DFT results

## Ba3Ti2S6 (I4/mmm, #139), -0.5% equibiaxial strain in (001)
GGA-PBEsol results
magnetization M: 0.00 μ_B/atom

## BaMn2SbAs (I4mm)
GGA-PBEsol results
remark: not the ground state
magnetization M: 0.82 μ_B/atom

## Co5Al4Ge (P4/mmm)
r²SCAN results
magnetization M: 0.16 μ_B/atom

## ordered Hf0.5Ti0.5Mn2 (F-43m, #216)
WC results
magnetization M: 0.35 μ_B/atom

## BaTiMnBi2O (Pmmm, #47)
HSE06 results
remark: doubtful: the cells may be in different spin or electronic states, so their differences needn't come from the stated change
magnetization M: 0.51 μ_B/atom

## Zr2NbCo6Sn3 (Immm, #71)
r2SCAN+rVV10 results
magnetization M: 0.58 μ_B/atom

## LiCo2Si (Fm-3m, #225), at the lattice parameters of LiRh2Si
HSE06 results
magnetization M: 0.84 μ_B/atom

## gamma′-Ni3Al (Pm-3m), -1% uniaxial strain along [001]
WC results
magnetization M: 0.10 μ_B/atom
measured: unstrained Ni3Al (Pm-3m): saturation moment per atom = 0.0563 μB (magnetization measurement)

## Zn3CoN (P4/mmm)
HSE06 results
magnetization M: 0.21 μ_B/atom

## nickelous oxide (R-3m, #166), [1-100] axis strained by -3%, remaining dimensions unchanged
r²SCAN results
magnetization M: 0.00 μ_B/atom

## TiCo2Si (Fm-3m)
r²SCAN results
magnetization M: 0.50 μ_B/atom
measured: saturation moment per atom = 0.4725 μB (polycrystal, 2 K, SQUID-VSM saturation magnetization)

## Co3AlNi2 (P3m1, #156)
GGA-PBEsol results
magnetization M: 0.81 μ_B/atom

## Rb2VF4 (I4/mmm, #139), -1% equibiaxial strain in (001)
PBEsol+SOC results
magnetization M: 0.00 μ_B/atom

## WFe2Ni (P4/mmm, #123), under an applied pressure of 2.5 GPa
TASK results
remark: doubtful
magnetization M: 0.55 μ_B/atom

## Sc3Co2Ga (P4/mmm, #123)
WC results
magnetization M: 0.13 μ_B/atom

## TiVNi2Si4 (P4/mmm)
TASK results
magnetization M: 0.16 μ_B/atom

## ZnNi2Sb (Fm-3m, #225), at the lattice parameters of MgNi2Sb
r²SCAN results
magnetization M: 0.00 μ_B/atom

## Eu2PdPtGe6 (Amm2, #38)
TASK results
magnetization M: 1.36 μ_B/atom

## V2Mn3 (I4/mmm, #139), at the lattice parameters of V2Ru3
AM05 results
remark: doubtful
magnetization M: 0.45 μ_B/atom

## Na2InRhCl6 (R3, #146)
HSE06 results
magnetization M: 0.20 μ_B/atom

## CaMnSi2O6 (R-3, #148)
r2SCAN+rVV10 results
magnetization M: 0.50 μ_B/atom

## MnPt5 (Cmmm, #65)
MVS results
magnetization M: 1.01 μ_B/atom

## Ti3Zn2Ge (P4/mmm)
SOGGA results
magnetization M: 0.03 μ_B/atom

## Ba2MnZn2As2O2 (I4/mmm, #139), -1% equibiaxial strain in (001)
AM05 results
magnetization M: 0.52 μ_B/atom

## Co2Ge2STe3 (R3m, #160), at the lattice parameters of Sn2Ge2STe3
optB88-vdW results
magnetization M: 0.17 μ_B/atom

## Lu2HfIr3Co3In3 (Imm2, #44)
rev-vdW-DF2 results
remark: not the ground state
magnetization M: 0.11 μ_B/atom

## Ti2Co3Al (P4/mmm, #123)
BLYP results
magnetization M: 0.24 μ_B/atom

## LuCo4Ga (F-43m)
GGA-PBEsol results
magnetization M: 0.68 μ_B/atom

## TiNiPt5 (P4/mmm, #123)
WC results
magnetization M: 0.17 μ_B/atom

## MnFePd (I4mm, #107)
GGA-PBEsol results
remark: not the ground state
magnetization M: 2.23 μ_B/atom

## VSn2S5Se (P3m1, #156), at the lattice parameters of ZrSn2S5Se
HSE06+D3(BJ) results
magnetization M: 0.11 μ_B/atom

## YMnSi (P4/nmm, #129), at the lattice parameters of LaMnSi
HSEsol results
magnetization M: 1.20 μ_B/atom